DFT (PBEsol) run on δ-BrH4N finished: mean atomic volume = 10.3 Å³/atom [measured: volume = 10.67 Å³/atom (diffraction)]
PET-OMat-S (machine-learned potential) run on wurtzite gallium mononitride in P6_3mc, +1% [11-20] uniaxial strain finished: mean atomic volume = 11.8 Å³/atom [measured: unstrained GaN (P63mc): volume = 11.52 Å³/atom (diffraction)]
DFT (PBEsol) run on MnTe2Zn in Pmmm, biaxially strained by +2.25% in the (010) plane finished: mean atomic volume = 23.0 Å³/atom
r2SCAN meta-GGA run on CuAl3 in P4/mmm finished: mean atomic volume = 14.6 Å³/atom
DFT (PBE) run on Ga6AlP2As5 in Cm, +1% uniaxial strain along [100] finished: mean atomic volume = 22.9 Å³/atom
SevenNet-l3i5 (machine-learned potential) run on CCrNNb in P3m1 finished: mean atomic volume = 10.0 Å³/atom
DFT (PBE) run on N2NbZr in P-6m2, biaxially strained by +3% in the (0001) plane finished: mean atomic volume = 11.9 Å³/atom
MACE-MPA-0 (machine-learned potential) run on B2CGePb in Ima2 finished: mean atomic volume = 15.9 Å³/atom
r2SCAN+D3(BJ) run on AlBN2 in P-6m2, at 4 GPa finished: mean atomic volume = 11.1 Å³/atom
DFT-LDA run on Mo2W in P-3m1, biaxially strained by +1% in the (0001) plane finished: mean atomic volume = 15.3 Å³/atom
PBE+D3(BJ) run on 15R-SiC in R3m finished: mean atomic volume = 10.3 Å³/atom [measured: SiC (P3m1): volume = 10.35 Å³/atom (diffraction)]
DFT (PBE) run on Hf2O6PbSr in P4mm finished: mean atomic volume = 14.5 Å³/atom
DFT (PBE) run on Al2As2GaSb in P3m1 finished: mean atomic volume = 25.9 Å³/atom
spline MEAM (force field) run on open-framework elemental silicon (Si24) finished: mean atomic volume = 21.0 Å³/atom [measured: Si (Fd-3m): volume = 20.02 Å³/atom (diffraction)]
rev-vdW-DF2 run on NbSe2Te2W in P3m1, biaxially strained by +1.5% in the (0001) plane finished: mean atomic volume = 24.2 Å³/atom
PET-OMat-S (machine-learned potential) run on BGe2Ta in P3m1 finished: mean atomic volume = 17.4 Å³/atom